Within GFN1-xTB (tight binding), Ge5Si in P3m1 (+0.8% uniaxial strain along [0001]) is found to have a V/N of 24 A^3/atom.

Ag2CdSiO4 in I-42m was studied in DFT (PBEsol), where its V/N equals 14 A^3/atom.

NbW3Ti2C3 in P3m1 was studied in revTPSS (remark: doubtful: it includes the strain energy of another functional's geometry), where its ΔHf equals -0.4 eV per atom.

Within DFT (PBEsol), InSc2YN4 in No. 47 is found to have a lowest optical phonon frequency at Γ (imaginary shown as negative) of 114.3 cm^-1.

TiZrNb2N4 in No. 156 was studied in vdW-DF3-opt2, where its V/N equals 11 A^3/atom.

BiSr2SbO6 in No. 148 (at 8 gigapascals) was studied in r2SCAN meta-GGA (remark: without LO-TO splitting), where its highest phonon wavenumber at q = 0 (without LO–TO splitting) equals 734 cm^-1.

Within AM05, Sn2GaPtBa in No. 42 is found to have a V/N of 25 A^3/atom.

Ba4H4IBr3 in No. 107 was studied in SCAN+rVV10, where its ΔHf equals -1.7 eV per atom.

HfSr2O4 in No. 55 was studied in vdW-DF-cx, where its computed bandgap energy equals 3.5 eV.

PbSnSi in No. 156 (at the lattice parameters of SnGeSi) was studied in HSE06 hybrid DFT, where its mean density of states in a window of roughly ±0.2 eV centred on EF equals 0.114 states/eV per atom.

Within DFT (PBEsol), Cu3Hf in No. 221 is found to have a K0 of 142 GPa.

Sc3Ga2Al2N7 in R-3m was studied in DFT (PBEsol) (remark: doubtful), where its static dielectric constant ε0 equals 47.

Within PBE0-1/3+SOC, Zn2Cd2S3Se in No. 38 is found to have a computed bandgap energy of 3.3 eV.

La3NOS2 in C2/m (+0.75% shear strain between [100] and [010]) was studied in r2SCAN meta-GGA, where its lowest optical phonon frequency at Γ (imaginary shown as negative) equals 62.68 cm^-1, its direction-averaged optical dielectric constant equals 5.587 and its static refractive index n(0) averaged over directions equals 2.364.

Within DFT (PBEsol), Zn2Hg3Te5 in No. 44 (remark: without LO-TO splitting) is found to have a highest phonon wavenumber at q = 0 (without LO–TO splitting) of 178 cm^-1.

Within DFT (PBEsol), Al7P3AsSb3 in No. 160 is found to have a lowest optical phonon frequency at Γ (imaginary shown as negative) of 33.74 cm^-1, an average lattice thermal conductivity at 300 K of 18.15 W m⁻¹ K⁻¹, a κL (⊥ c, 300 K) of 22.43 W m⁻¹ K⁻¹, a c-axis component of the lattice thermal conductivity tensor at 300 K of 9.588 W m⁻¹ K⁻¹ and an average lattice thermal conductivity of the isotopically pure crystal at 300 K of 18.30 W m⁻¹ K⁻¹.

TiMoC in Pmn21 was studied in HSE06 hybrid DFT, where its mean density of states in a window of roughly ±0.2 eV centred on EF equals 0.148 states/eV per atom.

YCuSi in P4/nmm was studied in HSE06 hybrid DFT, where its V/N equals 19 A^3/atom. As measured, YCuSi (P63/mmc) has a volume of 18.49 Å³/atom (diffraction).

Pb2Sn3Si3 in No. 156 was studied in DFT (PBEsol) (remark: without LO-TO splitting), where its highest phonon wavenumber at q = 0 (without LO–TO splitting) equals 316 cm^-1.

PbCdO3 in No. 148 was studied in SevenNet-0 (machine-learned potential), where its lowest optical phonon frequency at Γ (imaginary shown as negative) equals 79.46 cm^-1.

Within r2SCAN meta-GGA, SrGeBr6 in No. 225 is found to have a V/N of 42 A^3/atom.

Within HSE06 hybrid DFT, VHfCSi in No. 31 (at the lattice parameters of HfTiCSi) is found to have a mean density of states in a window of roughly ±0.2 eV centred on EF of 0.512 states/eV per atom.

GaMn in No. 198 (at 5 gigapascals) was studied in DFT (PBEsol), where its lowest optical phonon frequency at Γ (imaginary shown as negative) equals 84.68 cm^-1.

VTlBa2O6 in No. 87 was studied in r2SCAN0+SOC (remark: doubtful), where its computed bandgap energy equals 3.7 eV.

ZrLaBa2O6 in No. 12 was studied in DFT (PBEsol), where its lowest optical phonon frequency at Γ (imaginary shown as negative) equals 55.16 cm^-1.

HfTi4S10 in C2/m (+1.6% biaxial strain in the (001) plane) was studied in rVV10, where its V/N equals 21 A^3/atom.

Within r2SCAN meta-GGA, Cu2GaBS4 in I-42m is found to have a ΔHf of -0.6 eV per atom.

SnGe3Si2N8 in No. 166 was studied in GLLB-SC, where its effective mass of electrons equals 0.35 mₑ.

ScAu4Sn in F-43m was studied in PET-MAD-S 1.6 (machine-learned potential), where its V/N equals 20 A^3/atom.

Within OFR2, ScVB4 in P6/mmm is found to have a ΔHf of -0.9 eV per atom.

Within HSE06 hybrid DFT, SrCaMgPSb in Cmc21 is found to have a computed bandgap energy of 1.5 eV.

Within HSE12s, Cd3MgSe4 in R3m is found to have a V/N of 28 A^3/atom.